1. ilmenite-type LiNbO3 (R-3), +1% biaxial strain in the (0001) plane: PBEsol cell volume per atom 11.2 A^3/atom [expt.: unstrained LiNbO3 (R-3): volume 11.26 Å³/atom (diffraction)]
2. Sn3Mg3S4Se2 (No. 156): LDA cell volume per atom 20.9 A^3/atom
3. Ga2InBP4 (No. 160): GFN1-xTB (tight binding) cell volume per atom 20.6 A^3/atom
4. Al5N2PAs2 (No. 160), at 8 GPa: PET-OMAD-S+D3(BJ) (machine-learned potential) cell volume per atom 15.3 A^3/atom
5. Y-Ni-Rh compound YNiRh (No. 187): MACE-MPA-0 (machine-learned potential) cell volume per atom 18.8 A^3/atom
6. potassium cadmium phosphide KCdP (No. 187): PBEsol cell volume per atom 27.5 A^3/atom
7. Y-Sc-Al compound Y4ScAl5 (No. 123): HSE06 cell volume per atom 22.4 A^3/atom
8. ScAl4Sb2P3 (P1): LDA cell volume per atom 23.8 A^3/atom
9. HgAsP (No. 156): LDA (remark: doubtful: it relaxed to a cell whose proportions differ from the given one's by over 8%) cell volume per atom 22.0 A^3/atom
10. Zn5CdTe6 (P31m): r2SCAN+D3(BJ)-ATM+SOC cell volume per atom 29.2 A^3/atom
11. Zr2AgAuZn2 (P-6m2): SOGGA cell volume per atom 17.0 A^3/atom
12. Mg2HgZn2O5 (R3m), at 12 GPa: optPBE-vdW cell volume per atom 12.2 A^3/atom
13. vanadium palladium silicide VPdSi (No. 194): PBEsol cell volume per atom 13.4 A^3/atom
14. Ni-In-Sn compound Ni3InSn2 (No. 191), -3% biaxial strain in the (0001) plane: PBEsol cell volume per atom 16.1 A^3/atom
15. chalcopyrite-type zinc silicon phosphide, +1.6% uniaxial strain along [100]: PET-OMat-S (machine-learned potential) cell volume per atom 19.4 A^3/atom
16. Mo-Pt-Ni compound MoPt2Ni (No. 123): OFR2 cell volume per atom 13.9 A^3/atom
17. ZnCuAgSiSe4 (No. 82): SOGGA11 cell volume per atom 23.1 A^3/atom
18. LiO8 (C2/m): r2SCAN+D3(BJ) cell volume per atom 9.8 A^3/atom
19. Ta-Co-In compound Ta3Co2In3 (No. 189): MACE-MPA-0 (machine-learned potential) cell volume per atom 17.1 A^3/atom
20. FeInB2O6 (No. 148), +1% uniaxial strain along [11-20]: r2SCAN (remark: not the ground state) cell volume per atom 9.8 A^3/atom
21. yttrium scandium indium nitride YSc2InN4 (No. 25): optPBE-vdW cell volume per atom 12.8 A^3/atom
22. Ga2TeSe2 (Cm): r2SCAN+D3(BJ) cell volume per atom 27.2 A^3/atom [expt.: Ga2TeSe2 (I41md): volume 28.26 Å³/atom (diffraction)]
23. ordered Ba0.25Sr0.25Ca0.5O (No. 123): r2SCAN cell volume per atom 16.9 A^3/atom
24. GaIn5AsPSb4 (No. 8), +1% uniaxial strain along [100]: r2SCAN+rVV10 cell volume per atom 30.9 A^3/atom
25. NSe (No. 15), at 1 GPa: rev-vdW-DF2 cell volume per atom 17.5 A^3/atom
26. PtAu3 (C2/m), -1.2% biaxial strain in the (001) plane: r2SCAN cell volume per atom 16.8 A^3/atom
27. Sc-Pt-Pd compound ScPtPd2 (No. 123): PBEsol cell volume per atom 15.3 A^3/atom
28. ordered W0.5Mo0.5Al5 (No. 149): HISS cell volume per atom 15.0 A^3/atom
29. YLaCN2O2 (No. 156): LDA cell volume per atom 14.6 A^3/atom
30. NbAu4 (I4/m): vdW-DF-cx cell volume per atom 17.3 A^3/atom
31. PbCaSO6 (No. 149): r2SCAN cell volume per atom 12.4 A^3/atom
32. Ag-Al compound Ag2Al (No. 63): HSE06 cell volume per atom 16.7 A^3/atom